First-principles data

RPA@r²SCAN gives BS in #186 a relative energy vs. the R-3m polymorph of 1012 meV atom⁻¹.
PET-MAD-S 1.6 (machine-learned potential) gives AgCuBi in #139 a VRH shear modulus G of 18.38 GPa, a Hill-averaged Young's modulus of 50.87 GPa, an elastic modulus C$_{11}$ of 101.1 GPa, an elastic modulus C$_{12}$ of 52.93 GPa, an elastic modulus C$_{13}$ of 60.62 GPa and an elastic modulus C$_{33}$ of 109.1 GPa.
DFT (PBEsol) gives HfZrMo$_4$O$_{16}$ in #12 (uniaxial strain ε = +3% along [100]) (remark: doubtful) a direction-averaged hole mass m$_h$ (harmonic mean) of 3.005 mₑ.
MS-PBEl gives La$_3$Ru$_2$Ge$_3$ in #12 a D(E) averaged from about 0.2 eV below to about 0.2 eV above E$_F$ of 0.501 states/eV per atom.
PET-OMat-S (machine-learned potential) predicts that VCoFe6Pt2Ni6 in Cm has a cell volume per atom of 12.0 Å3/atom.
MACE-MPA-0 (machine-learned potential) gives Ta4AlSn in I422 a compression modulus of 232 GPa.
SCAN predicts that Au2Pb in Fm-3m has a cell volume per atom of 24.1 Å3/atom. In experiments on Au2Pb (Fd-3m), the volume is 20.75 Å³/atom (diffraction).
DFT (PBEsol) predicts that Ba$_2$SnIn in #8 (uniaxial strain ε = -4.5% along [100]) (remark: doubtful: it relaxed to a cell whose proportions differ from the given one's by over 8%) has a D(E) averaged from about 0.2 eV below to about 0.2 eV above E$_F$ of 0.744 states/eV per atom, an average v$_F$ of 3.341 10⁵ m/s, an E(ε) − E(0) of 9.781 meV atom⁻¹ and a uniaxial stress (tension positive) of -1.482 GPa.
PET-OMat-S (machine-learned potential) gives tetragonal CeRu₂Sb₂ in I4/mmm a cell volume per atom of 21.8 Å3/atom.
hybrid DFT (HSE06) predicts that Na$_2$Li$_2$MgZnTe$_4$ in #8 has a conduction-band effective mass of 0.19 mₑ.
DFT (PBEsol) gives Al$_4$GaN$_4$As in #119 (uniaxial strain ε = +1.5% along [001]) a calculated band gap of 0.00 eV.
HISS gives Ba$_4$Ni in #221 a Voigt-Reuss-Hill Poisson ratio ν$_{VRH}$ of 0.243, a polycrystalline longitudinal sound velocity of 2.498 km s⁻¹, a shear sound speed (polycrystalline) of 1.456 km s⁻¹ and an elastic-constant Debye temperature T$_D$ of 128.5 K.
DFT (LDA) predicts that beta-InSe in #194 (+2% [0001] uniaxial strain, lateral dimensions fixed) (remark: without LO-TO splitting) has a highest optical phonon frequency at Γ of 234 cm-1. When unstrained InSe (P63/mmc) is measured, the highest zone-centre phonon is 227 cm⁻¹ (micro-Raman at room temperature).
DFT (r2SCAN) predicts that WAlO$_4$ in #12 has a formation energy from the elements of -2.57 eV atom⁻¹.
WC gives KNaSe in #129 (remark: doubtful: it includes the strain energy of another functional's geometry) a formation energy from the elements of -1.21 eV atom⁻¹.
DFT (PBEsol) predicts that KNaPH in P3m1 (+3% uniaxial strain along [11-20]) has a conduction-band effective mass of 0.26 mₑ.